Crystal, Space group, System, Functional, Remark, Result, observed
Mg4SeTe3, I-42m, -, DFT-PBEsol, -, atomic volume 31.4 A^3/atom, -
C2H6Zn, P21/c, pressurized to 1 GPa, HSE06+D3, -, calculated Eg^dir 5.713 eV, -
Br1 Cl4 I1 Na2 S1, I4, -, DFT-r2SCAN, without LO-TO splitting, highest Γ-point phonon frequency 280 cm-1, -
Cd1 Mg2 O8 Sn2 Zn1, Imm2, -, DFT-r2SCAN, without LO-TO splitting, highest Γ-point phonon frequency 692 cm-1, -
Al1 Co1 Ir1 Ta1, P4mm, -, DFT-PBEsol, -, bulk modulus K 243 GPa, -
Ir5 Ta1, Cmmm, +1.5% isotropic strain within the (001) plane, LDA (VWN), -, electronic DOS in a window of about ±0.2 eV centered on the Fermi energy 0.651 states/eV per atom, -
B1 Ga2 In2 Sb5, I-4m2, -, HISS, doubtful, calculated bandgap energy 0.33 eV, -
Ga1 La1 Pd1 Sn1, R3m, -, DFT-r2SCAN, -, electronic DOS in a window of about ±0.2 eV centered on the Fermi energy 0.433 states/eV per atom; mean carrier speed at the Fermi energy 5.792 10⁵ m/s; direction-averaged Drude plasma frequency 4.203 eV; in-plane Drude plasma frequency 4.517 eV; Drude plasma energy ħω_p along the c axis 3.490 eV; directionally averaged resistivity–mean free path product 17.06 10⁻¹⁶ Ω m², -
Bi1 Ca1 Fe1 Hf1 O6, R3, -, DFT-PBEsol, not the ground state, net spin moment 0.50 Bohr magnetons per atom, -
Ir1 Zr1, Cmcm, -, DFT-PBEsol, -, E_form -0.78 eV/atom, -
Ge1 Pb1 Si2 Sn4, Cm, -1.5% isotropic strain within the (001) plane, DFT-r2SCAN, -, electronic DOS in a window of about ±0.2 eV centered on the Fermi energy 0.075 states/eV per atom; energy relative to the unstrained structure 4.062 meV atom⁻¹; ⟨σ∥⟩ (tension positive) -1.463 GPa, -
Cd3 S1 Se1 Te3 Zn2, Cm, -, DFT-HSE06, -, average distance from the Cd site to its first coordination shell 2.950 Å, -
GaAlB2N4, Cm, -0.8% biaxial strain in the (100) plane, TPSSh, -, calculated bandgap energy 4.71 eV, -
Cd4 Hg1 Se1 Te4, R3m, +1.5% biaxial (0001) strain at constant perpendicular cell length, SevenNet-l3i5 (machine-learned potential), without LO-TO splitting, highest Γ-point phonon frequency 161 cm-1, -
Cs3 F4 Tl1, R3m, -1% isotropic strain within the (0001) plane, PET-MAD-S 1.6 (machine-learned potential), -, energy relative to the unstrained structure 0.560 meV atom⁻¹; ⟨σ∥⟩ (tension positive) -0.339 GPa, -
rock salt indium phosphide, Fm-3m, -, DFT-r2SCAN, -, atomic volume 20.8 A^3/atom, InP (F-43m): volume = 25.41 Å³/atom (diffraction)